ordered RbCl<sub>0.6</sub>Br<sub>0.4</sub> [Immm], (001)-plane biaxial strain: +1%, cell clamped out of plane
functional: DFT (PBEsol)
theoretical band gap: 4.4 eV

Al<sub>3</sub>P<sub>2</sub>As [Imm2], constrained to the Ga<sub>3</sub>P<sub>2</sub>As lattice
functional: PW91
theoretical band gap: 1.5 eV

ScSbSe<sub>2</sub>Te [R3m]
functional: B3LYP
theoretical band gap: 1.1 eV

Li<sub>2</sub>SnN<sub>2</sub> [P-3m1], +1.5% strain along the [0001] axis, no transverse cell relaxation
functional: GW (G₀W₀@LDA)
theoretical band gap: 3.0 eV

ordered Cd<sub>1.5</sub>Zn<sub>1.5</sub>CSe [Cmm2], constrained to the Cd<sub>3</sub>Zn<sub>3</sub>C<sub>2</sub>Te<sub>2</sub> lattice
functional: DFT (PBE)
theoretical band gap: 0.0 eV

Pb<sub>3</sub>SnS<sub>2</sub>Se<sub>2</sub> [Pmmm], uniaxial strain ε = -1% along [100]
functional: DFT (PBE)
theoretical band gap: 0.0 eV

LaH<sub>2</sub>F [P6/mmm], uniaxial strain ε = +1% along [11-20]
functional: HSE06@PBE
theoretical band gap: 3.2 eV

ordered Sn<sub>1.5</sub>Ge<sub>0.5</sub>C [Imm2]
functional: DFT (PBEsol)
theoretical band gap: 0.0 eV

ordered Hf<sub>0.5</sub>Zr<sub>0.5</sub>Si [P2<sub>1</sub>/m]
functional: optB86b-vdW
theoretical band gap: 0.0 eV

ordered Ta<sub>0.5</sub>Nb<sub>0.5</sub>STe [P-6m2], under biaxial strain of -1.5% in the (0001) plane
functional: r2SCAN+rVV10
theoretical band gap: 0.0 eV

Sb2SSeTe [No. 160], +1.5% biaxial strain in the (0001) plane
functional: r2SCAN+D3(BJ)
theoretical band gap: 0.5 eV

HfSnO4 [P-4m2]
functional: revPBE
theoretical band gap: 1.8 eV

CsCl-type sodium chloride
functional: DFT (PBE)
theoretical band gap: 4.0 eV
measured: NaCl (Fm-3m): band gap = 8.5 eV

ZrTaSi<sub>2</sub> [Immm]
functional: DFT (PBE)
theoretical band gap: 0.0 eV

Pb2TiSnO6 [P4mm], +1% uniaxial strain along [001]
functional: HSE03
theoretical band gap: 2.7 eV

WHfSi<sub>2</sub>O<sub>8</sub> [Imm2], (001)-plane biaxial strain: +2%, cell clamped out of plane
functional: HSE06@PBE
theoretical band gap: 1.4 eV

CuInAl<sub>4</sub>S<sub>8</sub> [R3m], under biaxial strain of -1.5% in the (11-20) plane
functional: DFT-LDA
theoretical band gap: 1.0 eV

Zr<sub>2</sub>TiGeO<sub>8</sub> [Cm]
functional: HSE06 hybrid DFT
theoretical band gap: 4.8 eV

SiZrO<sub>4</sub> [P-4m2]
functional: TPSS
theoretical band gap: 2.3 eV
measured: SiZrO4 (phase not stated): band gap = 6.5 eV (approximate)

Ni<sub>2</sub>PdIrSi<sub>4</sub> [Pm, #6], (010) biaxial strain, ε = +1%
functional: SCAN
theoretical band gap: 0.0 eV

klockmannite copper(II) selenide, uniaxial strain ε = +2.4% along [0001]
functional: DFT (PBEsol)
theoretical band gap: 0.0 eV

Nb3Sn [Pm-3m], -1.5% biaxial strain in the (111) plane
functional: PW91
theoretical band gap: 0.0 eV
measured: unstrained Nb3Sn (A15, Pm-3n): band gap = 0 eV (a metal, no gap)

ordered AlP<sub>0.75</sub>As<sub>0.25</sub> [Cm]
functional: DFT (PBEsol)
theoretical band gap: 1.3 eV

ordered HfSn<sub>0.5</sub>Si<sub>0.5</sub>O<sub>4</sub> [I-4m2]
functional: DFT (PBE)
theoretical band gap: 3.7 eV

Li<sub>8</sub>HfO<sub>6</sub> [R-3], under 2.5 GPa pressure
functional: PBE0@PBE
theoretical band gap: 8.1 eV

ordered Mo<sub>0.5</sub>W<sub>0.5</sub>S<sub>2</sub>, sheet
functional: DFT (PBE)
theoretical band gap: 1.9 eV

ilmenite sodium niobate
functional: DFT (PBEsol)
theoretical band gap: 4.1 eV
measured: NaNbO3 (Pbcm): band gap = 3.4 eV (photoconductivity)

InGaSbAs3 [P3m1]
functional: DFT (PBE)
theoretical band gap: 0.0 eV

ordered Ba<sub>0.5</sub>Sr<sub>0.5</sub>HfO<sub>3</sub> [P4/mmm]
functional: DFT (PBEsol)
theoretical band gap: 3.6 eV

HfSn<sub>3</sub>O<sub>8</sub> [Cmmm]
functional: optB86b-vdW
theoretical band gap: 0.9 eV

ordered Sn<sub>0.1</sub>Ge<sub>0.1</sub>Si<sub>0.8</sub> [R3m]
functional: HSE06 hybrid DFT
theoretical band gap: 0.6 eV

zinc-blende cadmium telluride [F-43m]
functional: PBE+D3(BJ)
theoretical band gap: 0.7 eV
measured: band gap = 1.4 eV (p-type electrode)